{"compound": "TiBaO3", "space_group": "R-3", "method": "DFT-HSE06", "volume [Å³ per atom]": 14.3, "expt.": "TiBaO3 (R3m): volume = 12.84 Å³/atom (diffraction)"}
{"compound": "Al2Ga2InAs5", "space_group": "I-4m2", "system": "uniaxial strain ε = -3% along [110]", "method": "DFT-PBEsol", "lowest optical phonon at the zone centre (negative if imaginary) [cm⁻¹]": 47.28}
{"compound": "MoNbSi4", "space_group": "C2/m", "method": "DFT-HSE06", "volume [Å³ per atom]": 13.9}
{"compound": "RuMoHf2", "space_group": "P4/mmm", "method": "OFR2", "density of states within about 0.2 eV of the Fermi level [states/eV per atom]": 0.827, "mean Fermi velocity [10⁵ m/s]": 4.989}
{"compound": "SiC", "space_group": "P42/mnm", "system": "uniaxial strain ε = -3% along [100]", "method": "DFT-r2SCAN", "theoretical smallest direct gap [eV]": 2.940, "expt.": "unstrained SiC (3C, F-43m): smallest direct gap = 6.0 eV (298 K)"}
{"compound": "MgCaSrPAs", "space_group": "Cmc21", "system": "at p = 0.5 GPa", "method": "EV93", "theoretical smallest direct gap [eV]": 1.563}
{"compound": "ZnAgPtPd", "space_group": "I4/mmm", "method": "r2SCAN+SOC", "volume [Å³ per atom]": 15.0}
{"compound": "ScCsS2", "space_group": "C2/c", "method": "r2SCAN+SOC", "electron effective mass [electron masses]": 1.46}
{"compound": "AgFr2AsCl6", "space_group": "Fm-3m", "system": "+2.4% isotropic strain within the (001) plane", "method": "DFT-HSE06", "theoretical band gap [eV]": 2.07}
{"compound": "MgZn2O3", "space_group": "I-4m2", "system": "at 8 GPa", "method": "DFT-r2SCAN", "volume [Å³ per atom]": 11.3}
{"compound": "BaIn2O4", "space_group": "I41/amd", "system": "on the lattice of BaAu2O4", "method": "DFT-r2SCAN", "lowest optical phonon at the zone centre (negative if imaginary) [cm⁻¹]": 89.50, "mean electronic relative permittivity": 4.029, "long-wavelength refractive index (mean over directions)": 2.007, "birefringence (extraordinary less ordinary index)": 0.038}
{"compound": "W2IrNi", "space_group": "P4/mmm", "method": "revTPSS", "formation energy [eV per atom]": -0.07}